When β-SnS in Cmcm (+1.6% uniaxial strain along [010], other dimensions held) is calculated with TASK, the median energy of the optical transitions is 3.803 eV. We ran LAK on cubic Ba2FeBiO6 in Fm-3m (remark: not the ground state; doubtful: it includes the strain energy of another functional's geometry) and found that its formation energy is -2.12 eV per atom. We ran DFT-HSE06 on trigonal HfNbS3Te in P3m1 (+1.5% uniaxial strain along [1-100]) and found that its density of states within about 0.2 eV of the Fermi level is 0.321 states/eV per atom. When orthorhombic NiPtCuAl3 in Pmm2 (at 7.5 GPa) is calculated with DFT (LDA), the density of states within about 0.2 eV of the Fermi level is 0.413 states/eV per atom. We ran MACE-MPA-0 (machine-learned potential) on tetragonal LaIr2Zn2 in I4/mmm (+1.8% shear strain between [100] and [001]) and found that its energy relative to the unstrained cell is 0.070 meV/atom and its shear stress is 0.083 GPa. We ran B3LYP on Ag2SiO3 in P212121 (+1.5% biaxial strain in the (001) plane, other dimensions held) and found that its theoretical band gap is 2.43 eV. We ran SG4 on La2InTe in Imma and found that its density of states within about 0.4 eV of the Fermi level is 0.761 states/eV per atom. When HgCl2 in Pnma (+4.5% biaxial strain in the (100) plane) is calculated with HSE06+D3, the lattice constant a is 12.60 Å, the lattice constant c is 4.627 Å, the density is 4.793 g/cm³, the mean distance to the nearest neighbour is 2.287 Å, the shortest distance from Hg to its first shell of neighbours is 2.285 Å and the longest distance from Hg to its first shell of neighbours is 2.290 Å. As measured, HgCl2 (Pnma) has a = 12.735, b = 5.963, c = 4.325 Å (diffraction, on the paper's own axes). As measured, unstrained HgCl2 (Pnma) has a density of 5.44 g/cm³. When hexagonal Pd2Si in P63/mmc is calculated with SCAN (remark: doubtful: it includes the strain energy of another functional's geometry), the formation energy is -0.55 eV per atom. Measurements on Pd2Si (P-62m) find a formation enthalpy of -240 kJ/mol (298 K). When tetragonal Pd2CoIn in P4/mmm is calculated with DFT-PBEsol, the lowest optical phonon at the zone centre (negative if imaginary) is 120.2 cm⁻¹. When tetragonal ScZr4TiSn4 in P4/m is calculated with DFT-PBEsol (remark: without LO-TO splitting), the highest zone-center phonon is 248 cm⁻¹. When tetragonal ordered GaP0.5As0.5 in P-4m2 is calculated with GW (G0W0@PBE), the theoretical band gap is 1.82 eV. Experiment gives GaP0.5As0.5 (alloy, F-43m) a band gap of 2.0 eV (300 K). We ran DFT-HSE06 on Cr2As in Fm-3m (remark: not the ground state; doubtful) and found that its highest zone-centre vibration of the computed cell is 198.2 cm⁻¹. When monoclinic Pt3CoCu6Al2 in Cm is calculated with DFT-PBEsol, the formation energy is -0.31 eV per atom. When monoclinic Cu2SrCaMg2Si2N6 in C2 is calculated with DFT-HSE06, the theoretical band gap is 2.92 eV. We ran DFT-PBEsol on orthorhombic ordered In0.75Ga0.25P in Amm2 (+0.75% biaxial strain in the (001) plane) and found that its volume is 24.2 Å³ per atom.